DFT results

Crystal; Symmetry; System; Method; Remark; Result; lab value
Sn2As2Se; R-3m; -; MGGAC; -; DOS near EF (about ±0.2 eV) 0.499 states/eV per atom; -
manganese ditelluride; P6_3mc; lattice fixed to that of TiTe2; r2SCAN+rVV10; -; "DOS near EF (about ±0.2 eV) 0.431 states/eV per atom; spin polarisation of the electronic states near the Fermi level 75.83 %; largest single-site spin moment (m_max) 3.618 μB"; unstrained MnTe2 (Pa-3): ordered moment 4.28 μB (for Mn, 4 K, neutron diffraction)
Hf3 In1 P1; Cmcm; +1.6% [010] uniaxial strain; HISS; -; DOS near EF (about ±0.2 eV) 0.509 states/eV per atom; -
Hf2Ge; I4/mcm; +1.5% uniaxial strain along [001]; r2SCAN+SOC; doubtful; DOS near EF (about ±0.2 eV) 0.363 states/eV per atom; -
Al1 Ni1 Pt1 Ti1; F-43m; -; r2SCAN; -; "DOS near EF (about ±0.2 eV) 0.785 states/eV per atom; average electron speed at the Fermi level 3.107 10⁵ m/s"; -
Pd3 Sn1; P6_3/mmc; -; revTPSS; -; DOS near EF (about ±0.2 eV) 0.334 states/eV per atom; -
Y8ON; C2; +1.5% biaxial strain in the (010) plane; vdW-DF2; -; DOS near EF (about ±0.2 eV) 1.324 states/eV per atom; -
Ba2LaCoO6; Fm-3m; +2% biaxial strain in the (001) plane, other dimensions held; GAM; doubtful: this method may have relaxed the cell to another structure than the given one; "DOS near EF (about ±0.2 eV) 0.573 states/eV per atom; spin polarisation of the electronic states near the Fermi level -93.26 %; strain-induced change in total energy 5.013 meV per atom; avg. in-plane stress (+ = tension) 2.834 GPa"; -
Ag1 Hf1 Zr4; P4/mmm; -; r2SCAN; -; "DOS near EF (about ±0.2 eV) 1.074 states/eV per atom; G_VRH 39.85 GPa; aggregate Young's modulus Y (VRH) 105.3 GPa; C11 158.8 GPa; C12 43.64 GPa; C13 88.01 GPa"; -
Fe2 Mn3 Pd4; C2/m; -; r2SCAN; not the ground state; "DOS near EF (about ±0.2 eV) 0.508 states/eV per atom; spin polarisation of the electronic states near the Fermi level -43.80 %; largest single-site spin moment (m_max) 4.160 μB"; -
rock-salt VN; Fm-3m; at 8 GPa; GW (G0W0@PBEsol); -; "DOS near EF (about ±0.2 eV) 0.824 states/eV per atom; average electron speed at the Fermi level 4.465 10⁵ m/s"; -
O1 Sn2 Zr2; P4/mmm; -; LDA; -; DOS near EF (about ±0.2 eV) 0.733 states/eV per atom; -
Pt2Al3; P-3m1; -2% uniaxial strain along [11-20]; LAK; -; DOS near EF (about ±0.2 eV) 0.161 states/eV per atom; -
Au1 Ta2; I4/mmm; -; OFR2; -; "DOS near EF (about ±0.2 eV) 0.594 states/eV per atom; average electron speed at the Fermi level 5.719 10⁵ m/s"; -
Ga2 N1 P3 Sb2; P3m1; lattice fixed to that of Ga2Al2NP3; PBEsol; -; DOS near EF (about ±0.2 eV) 0.326 states/eV per atom; -
CoGe2; P42/mnm; +3% biaxial strain in the (001) plane, other dimensions held; HSE06; -; "DOS near EF (about ±0.2 eV) 0.310 states/eV per atom; strain-induced change in total energy 25.25 meV per atom; avg. in-plane stress (+ = tension) 7.758 GPa"; -